- In₃TiGa₅Sb₉ (Cc), long dopant–dopant distance: optPBE-vdW (remark: doubtful: it includes the strain energy of another functional's geometry) energy change ΔE on forming the pair from isolated defects 0.061 eV
- SrLa₄ (I4/mmm), europium substitutional on strontium, site fraction 1/5: DFT-r2SCAN (remark: doubtful: the cells may be in different spin or electronic states, so their differences needn't come from the stated change) substitution energy E_sub -0.91 eV
- CdGeP₂ chalcopyrite, lead substitutional on cadmium, site fraction 1/10: SOGGA (remark: doubtful) calculated width of the largest electronic gap close to E_F 0.291 eV [observed: undoped CdGeP2 (I-42d): band gap 1.8 eV]
- LaRhNiP₂ (P4/nmm): PET-OMat-S (machine-learned potential) lowest ω_opt(Γ) (< 0 if imaginary) 103.0 cm⁻¹
- Nb₂RhCo (P4/mmm), neutral cobalt vacancy, 32-atom host supercell: DFT-r2SCAN average nearest-neighbor outward relaxation at the defect site 0.004 Å, maximum host-atom displacement Δr_max 0.123 Å
- In4Ga2P5As (Cm), neutral P vacancy (site 3 of 5), 36-atom cell, from the pure elements: MACE-MPA-0+D3(BJ) (machine-learned potential) energy of formation 1.44 eV
- zinc-blende GaN: MACE-MPA-0 (machine-learned potential) volume 11.7 Å^3/atom [observed: GaN (P63mc): volume 11.52 Å³/atom (diffraction)]
- Pd₂ZnIn(110) (Fm3̄m), 4.4 Å thick: DFT-r2SCAN work function φ 4.44 eV
- InAl₃P₄ (Cm): DFT-r2SCAN a-axis lattice constant 14.63 Å, lattice parameter b 3.937 Å, c-axis lattice parameter 6.821 Å
- InAl5As3Sb3 (P3m1), S substituting for Sb (site 3 of 3), 1 in 9: r²SCAN+rVV10 (remark: doubtful: it includes the strain energy of another functional's geometry) substitution energy E_sub -0.48 eV
- Rh₂Al₅ (P6₃/mmc), gallium substitutional on aluminum (next to 6 Al and 6 Rh), site fraction 1/20: MACE-MPA-0 (machine-learned potential) substitution energy E_sub 0.57 eV
- Ca₄FeO₅(001) (I4/m), 9.4 Å thick: TASK EA 0.30 eV
- Pd₆CuGa (P4/mmm): HLE17 density of electronic states g(E) within roughly 0.4 eV on either side of the Fermi level 0.738 states/eV per atom
- škáchaite (CaCoC₂O₆), sulfur substitutional on oxygen, site fraction 1/24: DFT-r2SCAN calculated width of the largest electronic gap close to E_F 1.484 eV, calculated HOMO-LUMO energy gap ΔE_HL 1.484 eV
- AgF(101̄0) (P6₃/mmc), 5.3 Å thick: DFT (LDA) (remark: doubtful: the cell's symmetry or starting geometry may have kept it from a lower structure) work function φ 6.20 eV
- K₂AuBr₄ (P4/mmm): DFT-r2SCAN density of electronic states g(E) within roughly 0.4 eV on either side of the Fermi level 0.312 states/eV per atom